r2SCAN predicts that Sc2NbRu3 (Cmmm, orthorhombic) has a volume per atom of 16.1 Å3/atom. PBEsol predicts that Sc9CO8 (I4/mmm, tetragonal) has a volume per atom of 10.9 Å3/atom. r2SCAN+rVV10 gives Cu2GeTe2Se (Imm2, orthorhombic) a volume per atom of 24.6 Å3/atom. r2SCAN predicts that V2MnFe5 (P4/mmm, tetragonal) has a volume per atom of 12.2 Å3/atom. r2SCAN+rVV10 gives Li2InGa2Ge2As (P3m1) a volume per atom of 20.0 Å3/atom. As measured, VO (Fm-3m) has a volume of 8.57 Å³/atom (diffraction). r2SCAN+U gives VO (Cmcm) a volume per atom of 10.0 Å3/atom. r2SCAN gives NaB3Se5 (Pna21, orthorhombic) a volume per atom of 22.8 Å3/atom. PBEsol gives LaRu2Be6 (Cmmm, orthorhombic) a volume per atom of 12.5 Å3/atom. r2SCAN predicts that Hf2GeSiTe2 (P-4m2, tetragonal) has a volume per atom of 23.4 Å3/atom. r2SCAN gives Sc3Pd2Au4 (I4/mmm, tetragonal) a volume per atom of 17.8 Å3/atom. r2SCAN+rVV10 predicts that BaNb2O4 (Pmmn, orthorhombic) has a volume per atom of 14.2 Å3/atom. PBEsol predicts that LiCa2Ni3H9 (P-3m1, trigonal) has a volume per atom of 7.9 Å3/atom.